With GGA-PBEsol, we obtain for IrLaGe2Si (I4mm) a resistivity ρ at 300 K of 22.6 μΩ-cm.
Calculations on CaSrBa2Te4 (I4/mmm) with PET-OMat-S+D3(BJ) (machine-learned potential) yield an average volume per atom of 38.7 Å^3/atom.
Calculations on K4Na2PBi (P-6m2) with GGA-PBEsol (remark: without LO-TO splitting) yield a highest Γ-point phonon frequency of 172 cm⁻¹.
Calculations on VTi2B6 (P6/mmm) with LDA yield a density of states N(E) averaged over approximately EF ± 0.2 eV of 0.258 states/eV per atom.
Calculations on rock salt magnesium selenide (+2.4% uniaxial strain along [001]) with r²SCAN+D3(BJ) yield a lowest zone-centre optic mode frequency (negative when imaginary) of 143.4 cm⁻¹, an average ε∞ of 5.754, a directionally averaged long-wavelength refractive index of 2.399 and an extraordinary minus ordinary refractive index of 0.016. Experiment gives unstrained MgSe (rock salt, Fm-3m) an electronic permittivity of 5.9 and a refractive index of 2.44 (at 589 nm).
With HSE06, we obtain for CuO (P42/mmc) (-1.2% uniaxial strain along [001]) a computed energy gap of 0.00 eV.
Calculations on Tl3RbSi2Se6 (P1) with r²SCAN yield an orientationally averaged effective hole mass (harmonic average) of 1.194 m0, a highest Gamma-point phonon wavenumber of the calculated cell of 457.8 cm⁻¹ and an energy relative to the composition-weighted average of Tl2SiSe3 and Rb2SiSe3 in their P-1 forms of -5.738 meV per atom.
With ωB97X, we obtain for GeSi5C6 (P3m1) (on the lattice of SnSi5C6) a computed energy gap of 7.55 eV.
With GGA-PBEsol, we obtain for Ga3SbN2 (Cmc21) an average volume per atom of 15.5 Å^3/atom.
With r²SCAN, we obtain for Zr2Hf (I4/mmm) a resistivity ρ at 300 K of 39.8 μΩ-cm.
With r²SCAN+rVV10, we obtain for antimony selenide (P-3m1) an average volume per atom of 27.7 Å^3/atom. Measurements on Sb2Se3 (Pnma) find a volume of 27.09 Å³/atom (diffraction).
With GGA-PBEsol, we obtain for AgCuLa2Mg2P4 (Cm) a bulk modulus of 80 GPa.
With PET-OMAD-S (machine-learned potential), we obtain for Hg5MgSe4Te2 (P3m1) a lowest zone-centre optic mode frequency (negative when imaginary) of 13.18 cm⁻¹.
With r²SCAN, we obtain for Sr4BaN2Se2 (C2/m) (remark: without LO-TO splitting) a highest Γ-point phonon frequency of 380 cm⁻¹.
Calculations on AlAu2 (Cmc2_1) with rVV10 yield a ΔHf of -0.29 eV per atom. Experiment gives AlAu2 (γ) a formation enthalpy of -104.7 kJ/mol.
Calculations on B4PBiSb2 (R3m) with LDA yield a computed lowest direct bandgap of 0.310 eV.
Calculations on BaSrZn (P4/mmm) (on the lattice of BaCaZn) with r²SCAN yield a resistivity ρ at 300 K of 40.7 μΩ-cm.
With LDA, we obtain for CuScY (P4/nmm) (remark: doubtful: it includes the strain energy of another functional's geometry) a ΔHf of -0.13 eV per atom.
With HSE06, we obtain for K2TeBr4I2 (I4/m) (+3% biaxial strain in the (001) plane, other dimensions held) a computed lowest direct bandgap of 2.791 eV.
Calculations on Co3VS4 (P-43m) (on the lattice of VCo3Se4) with r²SCAN (remark: without LO-TO splitting) yield a highest Γ-point phonon frequency of 468 cm⁻¹.
With WC, we obtain for Pt3Ge (I4/mcm) a density of states N(E) averaged over approximately EF ± 0.4 eV of 0.395 states/eV per atom.
With PBEsol+SOC, we obtain for AuInSb2 (Pmm2) (on the lattice of InGaSb2) (remark: doubtful: the cells may differ in a second way, such as a distortion that only some of them made, so their differences needn't come from the stated change) a density of states N(E) averaged over approximately EF ± 0.2 eV of 0.423 states/eV per atom and an average Fermi velocity of 9.353 10⁵ m/s.
With MS0, we obtain for VLi2KO4 (I-42m) (at 2.5 GPa) an average volume per atom of 12.0 Å^3/atom.
With r²SCAN, we obtain for InKCl2 (R-3m) an orientationally averaged effective hole mass (harmonic average) of 2.451 m0.